crystal; space group; system; functional; remark; result; experiment
VSe2; -; sheet; DFT-PBE; -; work function φ 5.0 eV; -
ordered Ba0.5Ca0.5SnO3; Fm-3m, cubic; -; PET-OMat-S (machine-learned potential); -; volume 14 Å3/atom; -
wurtzite magnesium telluride; -; (0001)-plane biaxial strain: +1.5%, cell clamped out of plane; rSCAN; -; theoretical bandgap 2.8 eV; unstrained MgTe (β, wurtzite, P63mc): band gap = 3.49 eV (direct)
andalusite (Al2SiO5); -; under biaxial strain of -1.5% in the (001) plane; DFT-PBE; -; volume 11 Å3/atom; unstrained Al2SiO5 (Pnnm): volume = 10.70 Å³/atom (298 K, diffraction)
ordered In0.75Ga0.25Sb; Cm, monoclinic; under biaxial strain of -0.5% in the (001) plane; DFT-PBE; -; volume 35 Å3/atom; -
Nb3W3C5; Cm, monoclinic; -; TPSS; -; density of states within about 0.4 eV of the Fermi energy 0.415 states/eV per atom; -
GeSSe; P21/m, monoclinic; -; PBE+D3(BJ); -; density of states within about 0.4 eV of the Fermi energy 0.188 states/eV per atom; -
bismuth ferrite (BiFeO3); R3c, rhombohedral; under biaxial strain of -1.5% in the (0001) plane; HSEsol; not the ground state; largest atomic spin magnetic moment 3.984 Bohr magnetons; unstrained BiFeO3 (R3c): ordered moment = 3.75 μB (for Fe)
Bh CoPt; P-6m2; -; PET-OMat-S (machine-learned potential); -; volume 14 Å3/atom; CoPt (P4/mmm): volume = 13.34 Å³/atom (diffraction)
Sr2FeP3; P21/c, monoclinic; -; DFT-PBE; -; "unit-cell edge length a 6.275 Å; b 6.833 Å; unit-cell edge length c 12.56 Å; ∠(a, c) of the conventional cell 91.20 deg"; -
HfCoSi; F-43m, cubic; -; revTPSS; -; "density of states within about 0.2 eV of the Fermi energy 1.174 states/eV per atom; mean magnitude of the group velocity on the Fermi surface 1.897 10⁵ m/s; spin polarisation near the Fermi level -40.24 %; largest atomic spin magnetic moment 0.561 Bohr magnetons"; -
Y2Te2S; -; freestanding sheet; DFT-PBE; -; heat of formation -1.5 eV per atom; -
ThSi2; Fm-3m; -; LDA (VWN); -; density of states within about 0.2 eV of the Fermi energy 0.782 states/eV per atom; -
K3Cl2I; P-6m2; at 2 GPa; DFT (LDA); -; static εr 5; -
ordered W0.25Mo0.75Se0.25Te1.75; -; freestanding sheet; DFT-PBEsol; doubtful; work function φ 4.5 eV; -
ordered EuTe0.5Se0.5; R-3m, rhombohedral; -; DFT-PBEsol; -; "mean magnitude of the group velocity on the Fermi surface 1.562 10⁵ m/s; largest atomic spin magnetic moment 6.751 Bohr magnetons"; -
FeMnF4; Cmmm, orthorhombic; -; SevenNet-0 (machine-learned potential); -; B0 80 GPa; -
ordered Hf0.5Zr0.5C; R-3m, rhombohedral; under biaxial strain of +2% in the (0001) plane; DFT (LDA); -; volume 13 Å3/atom; -
In2TaNbP4Cl4; -; sheet; HSE06@PBE; doubtful; ionization potential 6.3 eV; -
ScGa2Al3N6; P3m1, trigonal; -; MACE-MPA-0 (machine-learned potential); -; B0 161 GPa; -
ordered Sn0.25Ge0.75S0.25Se0.75; Pm, monoclinic; pressure: 2 GPa; rev-vdW-DF2; -; effective mass of electrons 0.19 m_e; -
AuCuSb2; P-3m1, trigonal; -; revPBE+D3(BJ); -; volume 21 Å3/atom; -
GeBi2Te4; I-4m2; -; PET-OMAD-S (machine-learned potential); -; min. optical phonon freq. at Γ (imag. as negative) -86.27 1/cm; -
YbMg2; P63/mmc, hexagonal; fixed CaMg2 cell; DFT-PBEsol; -; density of states within about 0.4 eV of the Fermi energy 0.668 states/eV per atom; -